Calculated properties

| Crystal | Space group | Case | Functional | Remark | Result | experiment |
|---|---|---|---|---|---|---|
| SnPb2O4 | P1 | +1.5% biaxial strain in the (001) plane | r2SCAN+rVV10 | - | volume per atom 17.9 Å³/atom | - |
| Mg2Zn4S5Te | P3 | - | SOGGA | - | average high-frequency dielectric constant 5.832; static refractive index n(0) averaged over directions 2.415; extraordinary minus ordinary refractive index -0.006 | - |
| In4BSb5 | R3m | - | HSE06 | - | density of states within about 0.2 eV of the Fermi energy 0.047 states/eV per atom | - |
| Sr2CrNbO6 | C2/m | at 2 GPa | HSE06 | not the ground state | maximum distance from O to its first-shell neighbors 1.969 angstrom; relative volume variation -1.088 % | - |
| ordered AlAs0.8Sb0.2 | R3m | on the lattice of Ga5As4Sb | PBEsol | - | lowest optical-branch frequency at the BZ center (negative for an imaginary mode) 42.02 cm⁻¹ | - |
| Nb3CoMo4 | P4/mmm | - | PBEsol | without LO-TO splitting | top zone-centre optical mode 251 cm⁻¹ | - |
| TeSe3O | P1 | -2% biaxial strain in the (010) plane | PBEsol | - | E_strain 2.265 meV per atom; average of the two in-plane principal stresses (tension taken as positive) -0.834 GPa | - |
| Mn2B2Si | Cmmm | -2.4% biaxial strain in the (001) plane | PET-OMat-S (machine-learned potential) | doubtful: it relaxed to a cell whose proportions differ from the given one's by over 8% | E_strain 8.140 meV per atom; average of the two in-plane principal stresses (tension taken as positive) -5.783 GPa | - |
| MgO | - | +0.5% uniaxial strain along [111] | r²SCAN | - | computed energy band gap 5.68 eV | unstrained MgO (rock salt, Fm-3m): band gap 7.7 eV |
| GaAl6BN8 | P-4m2 | - | r²SCAN | - | heat of formation -1.39 eV/atom | - |
| AlB3N4 | P-4m2 | - | GFN1-xTB (tight binding) | - | volume per atom 7.2 Å³/atom | - |
| SrCu2O2 | I41/amd | +1.5% biaxial strain in the (001) plane | HSE06 | - | computed energy band gap 3.32 eV | SrCu2O2 (I41/amd): band gap 3.2 eV (p-type) |
| SnHfSi2O8 | Cmmm | - | HSE06 | - | computed energy band gap 4.75 eV | - |
| CdMnTe2 | Pmm2 | - | GW (G0W0 from HSE06) | not the ground state | computed energy band gap 1.76 eV | CdMnTe2 (alloy, F-43m): band gap 2.2 eV (293 K, optical absorption edge) |
| RbTlSn2Cl6 | R3 | on the lattice of RbTlPb2Cl6 | mTASK | - | computed energy band gap 3.31 eV | - |
| Ti3In | I4/mmm | -1% uniaxial strain along [001] | MACE-MPA-0 (machine-learned potential) | - | volume per atom 18.1 Å³/atom | - |
| ZnTiF6 | C2/m | - | PET-MAD-S 1.6 (machine-learned potential) | - | volume per atom 13.5 Å³/atom | - |
| RuCu7 | Fm-3m | - | PBEsol | - | volume per atom 11.7 Å³/atom | - |
| IrCoSi2 | Pmn21 | - | mBEEF | - | density of states within about 0.2 eV of the Fermi energy 0.341 states/eV per atom | - |
| InAl3AsSb3 | Cm | +3% biaxial strain in the (001) plane | r2SCAN+D4 | - | volume per atom 29.7 Å³/atom | - |
| ordered Sn0.5Si0.5O2 | Cmmm | - | r²SCAN | - | cell parameter a 6.254 angstrom; lattice parameter b 6.426 angstrom; cell parameter along the c axis 2.950 angstrom; density ρ 5.903 g/cm^3; mean nearest-neighbor separation 1.834 angstrom; minimum first-shell distance around Si 1.753 angstrom | - |
| α-O | C2/m | at 6 GPa | Hartree-Fock | - | net spin moment 1.00 Bohr magnetons per atom | - |
| NbCoSi | F-43m | - | PET-OMat-S (machine-learned potential) | - | G_H 94.96 GPa; Young's modulus (Voigt–Reuss–Hill average) 246.6 GPa; elastic constant C11 340.9 GPa; elastic constant C12 135.8 GPa; elastic constant C44 90.21 GPa; VRH Poisson's ratio 0.299 | - |
| Mg4ZnGa | I422 | - | r²SCAN | - | lowest optical-branch frequency at the BZ center (negative for an imaginary mode) 114.9 cm⁻¹ | - |